DFT results

We ran HSE06 on cubic Co2CuNb(110) [Fm-3m] (8.2 Å film) and found that its calculated band gap is 0.00 eV. When orthorhombic Ga3Ti4 [Cmmm] is calculated with PBEsol, the calculated band gap is 0.00 eV. When monoclinic H2Hf2I2SeTe [Pm] is calculated with HSE06+D3, the calculated band gap is 2.15 eV. When triclinic ordered MgPbSe1.5Te0.5 [P1] is calculated with HISS+SOC, the calculated band gap is 1.15 eV. When hexagonal Au3Co2Ti3 [P-62m] is calculated with HSE06, the calculated band gap is 0.00 eV. When monoclinic Sc6Se5 [C2/m] is calculated with PBEsol, the calculated band gap is 0.00 eV. When monoclinic AsBa2GeN(010) [P21/m] (4.2 Å film) is calculated with HSE06, the calculated band gap is 1.17 eV. We ran HSE06 on the (100) surface of NaPSe3 [P-1] (17.6 Å film) and found that its calculated band gap is 2.29 eV. We ran HSE06 on rhombohedral GeHgO3 [R-3c] and found that its calculated band gap is 1.71 eV. We ran vdW-DF-C09 on a two-dimensional structure of rhombohedral CdSeSnTe [R3m] (3 layers) and found that its calculated band gap is 0.00 eV. When CrPd4Au4 [I4/mmm] is calculated with HSE06 (remark: not the ground state), the calculated band gap is 0.00 eV. We ran PBEsol on the (001) surface of NiSb2 [Pa-3] (9.3 Å film) and found that its calculated band gap is 0.00 eV. When tetragonal Nb2O6Ta(001) [P42/mnm] (13.1 Å film) is calculated with PBEsol+DMFT, the calculated band gap is 0.00 eV. When orthorhombic GaPuZn [Imma] is calculated with r2SCAN, the calculated band gap is 0.00 eV. When tetragonal CoGaTi2(110) [P4/mmm] (9.8 Å film) is calculated with HSE06, the calculated band gap is 0.00 eV. As measured, bulk BaMgBiF (LaOAgS-type (1111) tetragonal, P4/nmm) has a band gap of 0.9 eV (powder, diffuse reflectance). We ran PBEsol on the (100) surface of BaMgBiF [P4/nmm] (9.3 Å film) and found that its calculated band gap is 0.78 eV. We ran r2SCAN on the (11-20) surface of BaLa2Co [P-3m1] (10.1 Å film) and found that its calculated band gap is 0.00 eV. When the (100) surface of PdZn3 [I4/mmm] (3.7 Å film) is calculated with PBEsol, the calculated band gap is 0.00 eV. We ran HSE06 on tetragonal MoSc2Si2(100) [P4/mbm] (10.0 Å film) and found that its calculated band gap is 0.00 eV. When rhombohedral Cl6Cu2Sn [R-3] is calculated with LDA, the calculated band gap is 0.78 eV. We ran r2SCAN+SOC on tetragonal Ag8Pt [I4/mmm] and found that its calculated band gap is 0.00 eV. We ran HSE06 on BaInP [Pnma] and found that its calculated band gap is 0.00 eV. We ran PBEsol on triclinic O16Ti3W5 [P1] and found that its calculated band gap is 0.00 eV. When trigonal Al2Ge2Yb(0001) [P-3m1] (6.7 Å film) is calculated with HSE06 (remark: doubtful), the calculated band gap is 0.59 eV.